Simulation summary

Measurements on Cd0.5Zn0.5S0.5Se0.5 (wurtzite, P63mc) find a band gap of 2.45 eV (film, 300 K, optical transmission). Calculations on CdZnSSe [P-4m2] with hybrid DFT (HSE06) yield a calculated band gap of 2.07 eV. With DFT (r2SCAN), we obtain for Al<sub>2</sub>CdSeTe<sub>3</sub> [P1] an energy of formation of -0.67 eV per atom. Calculations on the lithium beryllium arsenide LiBeAs [P6<sub>3</sub>mc] with BEEF-vdW yield a calculated band gap of 1.48 eV. With SevenNet-l3i5 (machine-learned potential), we obtain for Sr<sub>2</sub>GeO<sub>4</sub> [P2<sub>1</sub>/m] a volume of 16.3 Å³ per atom.